Computed values

r2SCAN run on Zr2PdCu3In2 [P-4m2], Sn substituting for In, 1 in 8 finished: a-axis lattice constant = 4.564 Å, lattice constant c = 6.421 Å, ⟨d⟩ from the doped site to its 14 NNs = 2.980 Å, relative change in mean atomic volume = 0.088 %
r2SCAN run on AgCa₂In₈ [No. 123], Ge incorporated on the In sublattice (GeIn) (site 2 of 3), 1 of 32 replaced finished: a-axis lattice constant = 4.781 Å, lattice constant c = 12.12 Å, ⟨d⟩ from the doped site to its 12 NNs = 3.279 Å, relative change in mean atomic volume = -0.537 %
r2SCAN run on RhPdAgIn [F-43m] finished: a-axis lattice constant = 6.386 Å, theoretical density = 11.02 g/cm3, average nearest-neighbor distance ⟨dNN⟩ = 2.765 Å, minimum distance between any two atoms = 2.765 Å
r2SCAN run on epsilon-Al₈Fe₅, Ni incorporated on the Fe sublattice (NiFe) (12-fold site), 1 of 10 replaced finished: a-axis lattice constant = 8.773 Å, ⟨d⟩ from the doped site to its 12 NNs = 2.606 Å, relative change in mean atomic volume = -0.108 %
r2SCAN run on Al₆As₄GaP₃ [No. 44] finished: a-axis lattice constant = 3.953 Å, length of lattice vector b = 3.953 Å, lattice constant c = 39.09 Å
r2SCAN run on Cd₃Hg₂S₃Se₂ [No. 5], In incorporated on the Hg sublattice (InHg), 1 of 6 replaced finished: a-axis lattice constant = 13.45 Å, length of lattice vector b = 6.015 Å, lattice constant c = 9.512 Å, ⟨d⟩ from the doped site to its 4 NNs = 2.539 Å, relative change in mean atomic volume = 1.081 %
r2SCAN run on Bi₂CaRa₂ [No. 9], Rb incorporated on the Ra sublattice (RbRa) (5-fold site), 1 of 12 replaced finished: a-axis lattice constant = 5.273 Å, length of lattice vector b = 19.84 Å, lattice constant c = 9.067 Å, ⟨d⟩ from the doped site to its 5 NNs = 3.885 Å, relative change in mean atomic volume = 0.448 %
r2SCAN+D3(BJ) run on Pt₄SSe₉V [No. 156], Sb incorporated on the Se sublattice (Sb_Se) (site 8 of 9), 1 of 27 replaced finished: a-axis lattice constant = 3.707 Å, lattice constant c = 25.99 Å, ⟨d⟩ from the doped site to its 3 NNs = 2.604 Å, relative change in mean atomic volume = -0.292 %
r2SCAN run on D019 Co₃Mo, Mn incorporated on the Mo sublattice (MnMo), 1 of 6 replaced finished: a-axis lattice constant = 5.052 Å, lattice constant c = 4.078 Å, ⟨d⟩ from the doped site to its 12 NNs = 2.533 Å, relative change in mean atomic volume = -0.664 %
HSE06 run on thortveitite-type indium germanate, Ag incorporated on the Ge sublattice (AgGe), 1 of 6 replaced finished: a-axis lattice constant = 6.563 Å, length of lattice vector b = 9.096 Å, lattice constant c = 4.928 Å, ⟨d⟩ from the doped site to its 4 NNs = 1.967 Å, relative change in mean atomic volume = 0.894 %
r2SCAN run on IrMgNbNi [No. 216] finished: a-axis lattice constant = 6.190 Å
r2SCAN run on Fr3OI [P63/mmc] finished: a-axis lattice constant = 8.299 Å, lattice constant c = 7.302 Å, theoretical density = 6.191 g/cm3, average nearest-neighbor distance ⟨dNN⟩ = 3.146 Å, minimum distance between any two atoms = 2.895 Å
r2SCAN+D3(BJ) run on HfS₂TaTe₂ [No. 156] finished: a-axis lattice constant = 3.654 Å, lattice constant c = 12.78 Å
PBEsol run on Mn2Fe5Co [I4mm] finished: a-axis lattice constant = 3.926 Å, lattice constant c = 11.20 Å, theoretical density = 8.618 g/cm3, average nearest-neighbor distance ⟨dNN⟩ = 2.404 Å, minimum distance between any two atoms = 2.396 Å
r2SCAN run on SnGeO4 [Pmmm], Ga substituting for Ge (site 1 of 2), 1 in 8 finished: a-axis lattice constant = 3.053 Å, length of lattice vector b = 6.508 Å, lattice constant c = 6.541 Å, ⟨d⟩ from the doped site to its 6 NNs = 2.013 Å, relative change in mean atomic volume = 0.649 %
HSE06 run on BaNiO₅Yb₂ [No. 71] (remark: doubtful: the pseudopotential, basis or grid may have caused an error) finished: a-axis lattice constant = 3.729 Å, length of lattice vector b = 5.658 Å, lattice constant c = 11.13 Å, theoretical density = 8.799 g/cm3, average nearest-neighbor distance ⟨dNN⟩ = 2.177 Å, average bond length from Yb to its 7 closest atoms = 2.304 Å [measured: a = 3.745, b = 5.707, c = 11.04 Å (diffraction, on the paper's own axes)]
HSE06 run on ordered Cd₀.₂Zn₀.₈O [No. 82] finished: a-axis lattice constant = 7.363 Å, lattice constant c = 4.681 Å, theoretical density = 5.941 g/cm3, average nearest-neighbor distance ⟨dNN⟩ = 2.000 Å, minimum distance between any two atoms = 1.979 Å
r2SCAN run on tiemannite (mercuric selenide), Li incorporated on the Hg sublattice (LiHg), 1 of 16 replaced finished: a-axis lattice constant = 6.153 Å, ⟨d⟩ from the doped site to its 4 NNs = 2.534 Å, relative change in mean atomic volume = -1.866 %
PBEsol run on Ta3NbN4 [Imm2] finished: a-axis lattice constant = 2.928 Å, length of lattice vector b = 11.48 Å, lattice constant c = 5.072 Å, theoretical density = 13.48 g/cm3, average nearest-neighbor distance ⟨dNN⟩ = 2.213 Å, minimum distance between any two atoms = 2.210 Å
HSE06 run on chalcopyrite cadmium silicon arsenide [No. 122] finished: a-axis lattice constant = 5.922 Å, lattice constant c = 10.95 Å [measured: a = 5.884, c = 10.882 Å (chalcopyrite, 298 K)]
r2SCAN run on HfMo₈Nb₂ [No. 12] finished: a-axis lattice constant = 16.36 Å, length of lattice vector b = 3.197 Å, lattice constant c = 7.160 Å, angle between the a and c axes of the conventional cell = 105.3 deg
PBEsol run on NaSe₂Tb [No. 166] finished: a-axis lattice constant = 4.108 Å, lattice constant c = 20.62 Å, theoretical density = 5.619 g/cm3, average nearest-neighbor distance ⟨dNN⟩ = 2.892 Å, minimum distance between any two atoms = 2.853 Å [measured: a = 4.142, c = 20.8 Å (α-NaFeO2 type, hexagonal axes)]
PBEsol run on Ba₂IrMgO₆ [No. 225] (remark: not the ground state) finished: a-axis lattice constant = 8.052 Å
rVV10 run on AuI [C2/m] finished: a-axis lattice constant = 7.690 Å, length of lattice vector b = 5.904 Å, lattice constant c = 6.385 Å, theoretical density = 7.510 g/cm3, average nearest-neighbor distance ⟨dNN⟩ = 2.669 Å, angle between the a and c axes of the conventional cell = 98.76 deg [measured: AuI (P42/ncm): density 8.25 g/cm³ (293 K, pycnometry)]